Simulation summary

We ran DD-RSH-CAM on Rb3TlCl4 in I4/mmm, No. 139 (under biaxial strain of -3% in the (100) plane) and found that its theoretical band gap is 6.3 eV.

Experiment gives MgB2 (P6/mmm) a band gap of 0 eV (a metal, no gap). We ran HSE06 on hexagonal magnesium diboride and found that its theoretical band gap is 0.0 eV.

When Cs2PtF4Cl2 in I4/mmm, No. 139 (+2% [001] uniaxial strain, lateral dimensions fixed) is calculated with r2SCAN, the theoretical band gap is 2.4 eV.

We ran Hartree-Fock on CsNO2 (cesium nitrite) in Imm2, No. 44 and found that its theoretical band gap is 12.8 eV.

When In2BiSbS2 in Cm, No. 8 is calculated with GW (G0W0 from PBEsol), the theoretical band gap is 1.3 eV.

When LiGaC in F-43m, No. 216 (in the LiAlC lattice) is calculated with revM06, the theoretical band gap is 3.1 eV.

We ran vdW-DF-cx on NbVN2 in Imm2, No. 44 (+2.4% [001] uniaxial strain, lateral dimensions fixed) and found that its theoretical band gap is 0.0 eV.

We ran HSE06 on BaCuBiSe3 in P21/m, No. 11 and found that its theoretical band gap is 1.6 eV.

We ran B1WC on MgCdZn2O4 in Pmm2, No. 25 and found that its theoretical band gap is 2.0 eV.

We ran r2SCAN+D3(BJ) on SrMgGa2 in R3m and found that its theoretical band gap is 0.0 eV.

We ran GW (G0W0 from r2SCAN) on BeZn2CdS4 in P-42m, No. 111 and found that its theoretical band gap is 3.6 eV.

When Ti2Ru3Sb2 in R3m, No. 160 is calculated with DD-PBE0, the theoretical band gap is 0.6 eV.

We ran HSE06 on CsNa2P in R-3m, No. 166 and found that its theoretical band gap is 0.8 eV.

When MgCdSSe in P3m1, No. 156 (at a pressure of 2 GPa) is calculated with mBJ, the theoretical band gap is 2.8 eV.

We ran HISS on Ag3Al2GaSe6 in P31m and found that its theoretical band gap is 1.8 eV.

We ran GW (G0W0 from r2SCAN) on Au3TaSe2Te2 in Cmm2, No. 35 and found that its theoretical band gap is 1.4 eV.

Experiment gives Al0.75Ga0.25N (alloy, wurtzite, P63mc) a band gap of 5.25 eV (film, 300 K, deep-UV photoluminescence). We ran MN15-L on GaAl3N4 in R-3m, No. 166 (+1.5% [1-100] uniaxial strain, lateral dimensions fixed) and found that its theoretical band gap is 4.4 eV.

When Lu3ScTe3O4 in Amm2, No. 38 is calculated with HSE06, the theoretical band gap is 0.0 eV.

When AgCoPd2As2 in P-4m2, No. 115 is calculated with PBEsol, the theoretical band gap is 0.0 eV.

We ran DD-RSH-CAM on CaMgSe2 in R-3m and found that its theoretical band gap is 3.8 eV.

As measured, unstrained W (Im-3m) has a band gap of 0 eV (a metal, no gap). When W in Im-3m (+1% uniaxial strain along [111], other dimensions held) is calculated with HSE06, the theoretical band gap is 0.0 eV.

When ZrTiSnS6 in P3m1, No. 156 is calculated with HSE06+D3(BJ), the theoretical band gap is 1.0 eV.

As measured, unstrained Fe (phase not stated) has a band gap of 0 eV (a metal, no gap). When ε-iron ([0001]–[1-100] shear strain: +1.5%) is calculated with HSE06, the theoretical band gap is 0.0 eV.

When Ti4O in Pm-3m (on the lattice of Zr4O) is calculated with WC, the theoretical band gap is 0.0 eV.

When YFe2SiP in I4mm, No. 107 is calculated with HISS, the theoretical band gap is 0.0 eV.

We ran r2SCAN0 on Pb2CdSn3Se6 in C2/m, No. 12 and found that its theoretical band gap is 1.5 eV.

When MgHgZn2S4 in R3m, No. 160 (under biaxial strain of +1.2% in the (0001) plane) is calculated with HSE06, the theoretical band gap is 1.9 eV.

Experiment gives unstrained CoB (Pnma) a band gap of 0 eV (a metal, no gap). We ran BLYP on CoB (cobalt monoboride) in Pnma, No. 62 (under biaxial strain of +3% in the (010) plane, other dimensions fixed) and found that its theoretical band gap is 0.0 eV.

When LaTiPt2Al in I-4m2, No. 119 (in the SrTiPt2Al lattice) is calculated with HSE06, the theoretical band gap is 0.0 eV.

When NaBiHf2O6 in Imm2, No. 44 (+1% axial strain in the [001] direction) is calculated with GW (G0W0 from r2SCAN), the theoretical band gap is 4.4 eV.

When SrMgLa2 in Pmm2, No. 25 is calculated with MS0, the theoretical band gap is 0.0 eV.

In experiments on unstrained AuIn2 (Fm-3m), the band gap is 0 eV (a metal, no gap). We ran HSE06 on AuIn2 in P4/mmm, No. 123 (in the PdIn2 lattice) and found that its theoretical band gap is 0.0 eV.